TiAl (P-6m2), 1 + 1 superlattice by PBEsol -> ρ 3.838 g/cm^3, mean nearest-neighbour (NN) spacing 2.835 angstrom, unit cell dimension a 2.845 angstrom, unit-cell parameter c 4.621 angstrom, mean bond length at the Ti site for 12-fold coordination 2.840 angstrom, mean bond length at the Al site for 12-fold coordination 2.840 angstrom; vs lab value: TiAl (P4/mmm): density 3.8 g/cm³
CsKNa2Au4 (#47), 1/1 superlattice by MACE-MPA-0 (machine-learned potential) -> bulk modulus K 18 GPa
PtS2, two-dimensional crystal, bilayer, parallel stacking, S over S by MS2 -> CBM depth below vacuum 4.62 eV
WZ InP by LDA -> directional harmonic mean hole mass ⟨1/mh*⟩⁻¹ 0.145 m₀; vs lab value: InP (P63mc): hole mass 0.25 m_e (nanostructure, in the basal plane, magneto-photoluminescence up to 29 T)
HfVRe (#74) by PBE (remark: doubtful: it includes the strain energy of another functional's geometry) -> heat of formation -0.40 eV/atom
MgZnCd2Te4 (#115), 2/2 superlattice by PET-MAD-S 1.6 (machine-learned potential) -> heat of formation -0.71 eV/atom
ZrNbCN (Pmmm), 3 + 3 superlattice by PBE -> ρ 7.410 g/cm^3, mean nearest-neighbour (NN) spacing 2.254 angstrom, unit cell dimension a 3.220 angstrom, b-axis lattice constant 4.541 angstrom, unit-cell parameter c 9.663 angstrom, mean bond length at the N site for 6-fold coordination 2.282 angstrom
MoSe2, two-dimensional crystal, 2L, θ = 180°, Se atop Se by HSE06@PBE -> computed smallest valence-to-conduction band gap at the same k-point 2.128 eV
Yb2RbTlS2Se2 (#160), 2/2 superlattice by PBEsol -> average DOS within approximately ±0.4 eV of the Fermi level 1.345 states/eV per atom
CoNi3Si8 (C2/m) by PBEsol -> computed band gap 0.00 eV
Al2B2N2AsP (#187), 3/3 superlattice by PBE+D3(BJ) -> computed band gap 0.00 eV
MoTe2, two-dimensional crystal, bilayer, 180° twist, Te on top of Mo by HSE06@PBE -> computed band gap 1.38 eV
Ga3PAsSb (#44) by PBEsol -> heat of formation -0.23 eV/atom
BaSrMnWO6 (F-43m), 1 + 1 superlattice by PBE -> net spin moment 0.48 μ_B/atom
CdZn3SeSTe2 (P3m1), 1 + 1 superlattice by PET-OMat-S+D3(BJ) (machine-learned potential) -> heat of formation -0.47 eV/atom
CdZnSeTe (#156) by PBEsol -> conduction-band effective mass 0.08 m₀
wurtzite AlAs (#186) by PBE+D3(BJ) -> conduction-band effective mass 0.31 m₀; vs lab value: AlAs (F-43m): electron mass 0.35 m_e (density-of-states, approximate)
HfTiZr2N4 (Pmm2), 1 + 1 superlattice by PBEsol -> heat of formation -1.88 eV/atom
AlVSe2S2 (#10), 2/2 superlattice by PBE+D3(BJ) -> ρ 4.335 g/cm^3, mean nearest-neighbour (NN) spacing 2.374 angstrom, unit cell dimension a 6.007 angstrom, b-axis lattice constant 3.287 angstrom, unit-cell parameter c 11.64 angstrom, cell angle beta (conventional cell) 90.43 °
WSeS (#160), 2/2 superlattice by PBE+D3(BJ) -> ρ 8.777 g/cm^3, mean nearest-neighbour (NN) spacing 2.452 angstrom, unit cell dimension a 3.220 angstrom, unit-cell parameter c 37.28 angstrom, mean bond length at the S site for 3-fold coordination 2.413 angstrom, mean bond length at the Se site for 3-fold coordination 2.531 angstrom
ScVAlAs (#6) by PBEsol -> average DOS within approximately ±0.4 eV of the Fermi level 0.617 states/eV per atom
NbNBr, two-dimensional crystal, bilayer, 180° twist, Br on top of N by PBE+D3(BJ) (remark: doubtful) -> work function Φ 4.70 eV
In2Al2SbAs2P (#25), 1/1 superlattice by PBE -> mean bond length at the P site for 4-fold coordination 2.519 angstrom
MgZnSe2 (#29), 2/2 superlattice by PET-OMat-S (machine-learned potential) -> volume per atom 25.3 Å³ per atom
MnFeCo2Pd2Ni2 (#47), 1/1 superlattice by PBE -> net spin moment 1.43 μ_B/atom
CdAlGaS4 (#82), 1/1 superlattice by PBEsol -> conduction-band effective mass 0.22 m₀
HfSiO4 (Cmmm) by PBEsol -> directional harmonic mean hole mass ⟨1/mh*⟩⁻¹ 1.635 m₀
Al2MnNi (#123) by LDA -> average DOS within approximately ±0.4 eV of the Fermi level 0.510 states/eV per atom, spin polarization near the Fermi level -12.93 %, max. atomic spin moment ms 2.441 μB
MoS2, sheet, two layers, parallel, S over S by MS2 -> computed band gap 1.62 eV
HfScN2 (#129), 2/2 superlattice by SevenNet-l3i5 (machine-learned potential) -> volume per atom 11.6 Å³ per atom
B2 KCl (#221) by RPBE -> computed band gap 4.85 eV; vs lab value: KCl (rocksalt, Fm-3m): band gap 8.4 eV
MgGeP2 (#122) by r²SCAN -> heat of formation -0.40 eV/atom